{"formula": "ScPmSiO5", "sg": "C2/c", "xc": "r²SCAN", "remark": "4f levels left out", "calculated bandgap energy [eV]": 4.94}
{"formula": "Rh2O3", "sg": "Immm", "expt.": "Rh2O3 (corundum, R-3c): optical gap = 1.22 eV (298 K, indirect, reflectance)", "xc": "r²SCAN", "calculated bandgap energy [eV]": 0.00}
{"formula": "TiGa5O4", "sg": "C2/m", "xc": "r²SCAN", "calculated bandgap energy [eV]": 0.00}
{"formula": "SrIrO4", "sg": "Pbcn", "xc": "r²SCAN", "calculated bandgap energy [eV]": 0.81}
{"formula": "Ti3O5", "sg": "P-1", "expt.": "Ti3O5 (C2/m): band gap = 0.14 eV", "xc": "r2SCAN+U", "calculated bandgap energy [eV]": 0.78}
{"formula": "VSnO2", "sg": "P-3", "xc": "r2SCAN+U+rVV10", "calculated bandgap energy [eV]": 0.00}
{"formula": "BiAu3CaF2", "sg": "P-4m2", "xc": "r²SCAN", "calculated bandgap energy [eV]": 0.00}
{"formula": "Sr2AgF7", "sg": "C2/c", "xc": "r²SCAN", "calculated bandgap energy [eV]": 0.62}
{"formula": "TiPb3O4", "sg": "Pm", "xc": "r2SCAN+U+rVV10", "calculated bandgap energy [eV]": 0.00}
{"formula": "N3O16Zr4P2HF10", "sg": "P1", "xc": "HSE", "calculated bandgap energy [eV]": 4.19}
{"formula": "AgFe2Ge", "sg": "P-3", "xc": "r²SCAN", "calculated bandgap energy [eV]": 0.00}
{"formula": "GaLaO3", "sg": "R-3", "case": "NM calculation", "expt.": "GaLaO3 (Pnma): band gap = 4.4 eV", "xc": "r²SCAN", "calculated bandgap energy [eV]": 4.29}
{"formula": "SrFe4O7", "sg": "P-31c", "xc": "r2SCAN+U", "calculated bandgap energy [eV]": 2.34}
{"formula": "Co3Sc3Ge2As", "sg": "P-62m", "xc": "r²SCAN", "calculated bandgap energy [eV]": 0.00}
{"formula": "GeN", "sg": "C2/m", "xc": "r²SCAN", "calculated bandgap energy [eV]": 0.00}
{"formula": "Bi3Mg6Sb", "sg": "R-3", "xc": "r²SCAN", "calculated bandgap energy [eV]": 0.89}
{"formula": "YIn3O6", "sg": "C2", "xc": "r²SCAN", "calculated bandgap energy [eV]": 2.13}
{"formula": "InGaSb2", "sg": "C2/m", "expt.": "Ga0.5In0.5Sb (alloy, F-43m): band gap = 0.34 eV", "xc": "r2SCAN+rVV10", "calculated bandgap energy [eV]": 0.00}
{"formula": "Ag3VO4", "sg": "Cmcm", "xc": "HSE", "calculated bandgap energy [eV]": 2.56}
{"formula": "Li4TeO5", "sg": "I4/m", "xc": "HSE", "calculated bandgap energy [eV]": 4.56}
{"formula": "NbW3O8", "sg": "Imm2", "xc": "r2SCAN+U", "calculated bandgap energy [eV]": 0.66}
{"formula": "SnBa2", "sg": "Fm-3m", "xc": "HSE", "calculated bandgap energy [eV]": 0.53}
{"formula": "Fe3O4F", "sg": "Cmcm", "xc": "r²SCAN", "calculated bandgap energy [eV]": 1.37}
{"formula": "TiPtBiO6", "sg": "P212121", "xc": "HSE06+D3", "calculated bandgap energy [eV]": 1.15}
{"formula": "MoTi2N4", "sg": "P63/m", "xc": "r²SCAN", "calculated bandgap energy [eV]": 0.28}
{"formula": "NbNaN2", "sg": "R-3m", "xc": "HSE", "calculated bandgap energy [eV]": 1.97}
{"formula": "Fe3VO6", "sg": "Pna21", "xc": "HSE", "calculated bandgap energy [eV]": 1.57}
{"formula": "RhCo2Sb3", "sg": "Immm", "xc": "r2SCAN+rVV10", "calculated bandgap energy [eV]": 0.00}
{"formula": "FeCsSiO4", "sg": "C2", "xc": "HSE", "calculated bandgap energy [eV]": 3.97}
{"formula": "VRuYO6", "sg": "C2", "xc": "r²SCAN", "calculated bandgap energy [eV]": 1.00}
{"formula": "Ti3PtP2", "sg": "Pmma", "xc": "r2SCAN+rVV10", "calculated bandgap energy [eV]": 0.00}
{"formula": "cubic BaCl2", "sg": "Fm-3m", "xc": "r2SCAN+rVV10", "calculated bandgap energy [eV]": 5.98}